Calculated properties

When NiCo5Ir (100) in I4mm, no. 107 (5.1 Å thick film) is calculated with HSE06 (remark: doubtful: the cells may differ in a second way, such as a distortion that only some of them made, so their differences needn't come from the stated change), the magnetic moment is 1.63 μB/atom.
When a sheet of Hf2VS6 in R-3 (1 layer) is calculated with HISS, the magnetic moment is 0.11 μB/atom.
When Cu4AgCo (110) in P4mm, no. 99 (7.3 Å thick film) is calculated with HISS, the magnetic moment is 0.33 μB/atom.
We ran r2SCAN on Zn2Ni3Mn (10-10) in P-3m1, no. 164 (7.0 Å thick film) and found that its magnetic moment is 0.80 μB/atom.
We ran r²SCAN+rVV10 on Co3Si (110) in Cmcm, no. 63 (14.2 Å thick film) and found that its magnetic moment is 0.92 μB/atom.
We ran optB88-vdW+U on CrGeO4 in I41md and found that its magnetic moment is 0.33 μB/atom.
When rocksalt PuSb is calculated with r2SCAN, the magnetic moment is 2.51 μB/atom. In experiments on it, the saturation moment per atom is 0.34 μB (single crystal, 5 K, SQUID magnetization).
When Ti2TaO6 (11-20) in P-31m, no. 162 (9.9 Å thick film) is calculated with HSE12s, the magnetic moment is 0.11 μB/atom.
We ran vdW-DF-cx on CoGe (100) in Pnma, no. 62 (13.4 Å thick film) and found that its magnetic moment is 0.30 μB/atom.
We ran PBEsol on Ni4PdPt3 in P4mm, no. 99 and found that its magnetic moment is 0.52 μB/atom.
We ran PBEsol on VNiO4 (001) in C2/m, no. 12 (18.0 Å thick film) and found that its magnetic moment is 0.09 μB/atom.
When Ag2Pr2O5 in C2/m, no. 12 is calculated with HSE06, the magnetic moment is 0.39 μB/atom.